Simulation summary

At the PBEsol level, the (110) face of Ir3Ni intermetallic (P4/mmm, tetragonal) (7.6-Å-thick slab) shows a work function of 5.54 eV.

At the PET-MAD-S 1.6 (machine-learned potential) level, Ag2Zn4AlGaSe8 (Amm2, orthorhombic) shows a shear modulus (Hill average) of 22.73 GPa, a Young's modulus (Hill average) of 60.27 GPa, a highest zone-centre vibration of the computed cell of 357.1 cm⁻¹, an energy of mixing from AgZn2AlSe4 and AgZn2GaSe4 in the I-42m structure of -0.057 meV/atom, a Poisson's ratio (Hill average) of 0.326 and a longitudinal speed of sound in a polycrystal of 4.081 km/s.

At the HSE06 level, ScCoC2 (P4/nmm) (remark: doubtful: it includes the strain energy of another functional's geometry) shows an energy of formation of -0.24 eV per atom.

As measured, undoped CdSnAs2 (I-42d) has a band gap of 0.26 eV. According to HISS, a gadolinium substitutional on cadmium in chalcopyrite CdSnAs2 (I-42d, tetragonal) (1/8 substitution) has a calculated widest gap near the Fermi level of 0.658 eV and a calculated gap between filled and empty levels of 0.000 eV.